Computed values

| Crystal | Symmetry | Case | lab value | Method | Remark | Result |
|---|---|---|---|---|---|---|
| tetragonal CuIr | P4/mmm | - | - | PBEsol | without LO-TO splitting | highest-frequency Γ mode without LO–TO splitting 255 1/cm |
| cubic BAs | F-43m | +3% biaxial strain in the (001) plane | unstrained BAs (cubic, F-43m): Young's modulus 388 GPa (single crystal); unstrained BAs (zincblende, F-43m): shear modulus 128 GPa (single crystal, averaged) | PBEsol | - | directional harmonic mean hole mass ⟨1/mh*⟩⁻¹ 0.211 m0; Voigt–Reuss–Hill shear modulus 118.7 GPa; polycrystalline Young's modulus (Hill) 266.2 GPa; strain energy 22.18 meV per atom; average in-plane stress (tensile positive) 8.347 GPa |
| tetragonal B3N2As | I-4m2 | biaxially strained by -1.6% in the (001) plane | - | GFN1-xTB (tight binding) | - | atomic volume 8.1 Å³ per atom |
| cubic SrF2 | - | -3.6% (001) biaxial strain, out-of-plane dimension fixed | - | HSE06@PBE | - | calculated direct band gap 9.531 eV |
| YAl2Si2 | P-3m1 | - | - | PET-OMAD-S (machine-learned potential) | without LO-TO splitting | highest-frequency Γ mode without LO–TO splitting 380 1/cm |
| dolomite MgCaC2O6 | - | biaxially strained by -3% in the (0001) plane | unstrained MgCaC2O6 (R-3): volume 10.67 Å³/atom (297 K, diffraction) | PET-OMat-S (machine-learned potential) | - | atomic volume 10.7 Å³ per atom |
| tetragonal GaInB2N4 | I-4 | - | - | PET-OMAD-S (machine-learned potential) | - | incompressibility 244 GPa |
| zinc-blende BP | - | - | bulk modulus 172 GPa | PBEsol | - | incompressibility 169 GPa |
| hexagonal AuKTe | P63/mmc | - | - | PET-OMAD-S (machine-learned potential) | - | lowest optical phonon frequency at Γ (imaginary shown as negative) 28.83 1/cm |
| orthorhombic InI | Cmcm | - | - | PBEsol | - | lowest optical phonon frequency at Γ (imaginary shown as negative) 24.65 1/cm |
| zinc-blende GaP | - | - | bulk modulus 87.4 GPa (zincblende, EXAFS) | PET-OMAD-S (machine-learned potential) | - | incompressibility 78 GPa |
| trigonal AlScYN3 | P3m1 | - | - | PBEsol | - | incompressibility 203 GPa |
| tetragonal Zn2CdSSe2 | I-4m2 | using the MgZn2SSe2 cell parameters | - | PBEsol | - | lowest optical phonon frequency at Γ (imaginary shown as negative) 46.05 1/cm |
| sphalerite ZnTe | - | biaxially strained by -0.5% in the (111) plane | unstrained ZnTe (zincblende, F-43m): bulk modulus 52.8 GPa (low-temperature limit) | PBEsol | - | incompressibility 54 GPa |
| cubic diamond (C) | - | biaxially strained by -1.6% in the (001) plane | unstrained C (diamond, Fd-3m): hole mass 1.1 m_e (300 K) | revPBE | - | directional harmonic mean hole mass ⟨1/mh*⟩⁻¹ 0.332 m0 |
| fluorite-type CoSi2 | Fm-3m | at p = 10 GPa | - | PBEsol | without LO-TO splitting | highest-frequency Γ mode without LO–TO splitting 374 1/cm |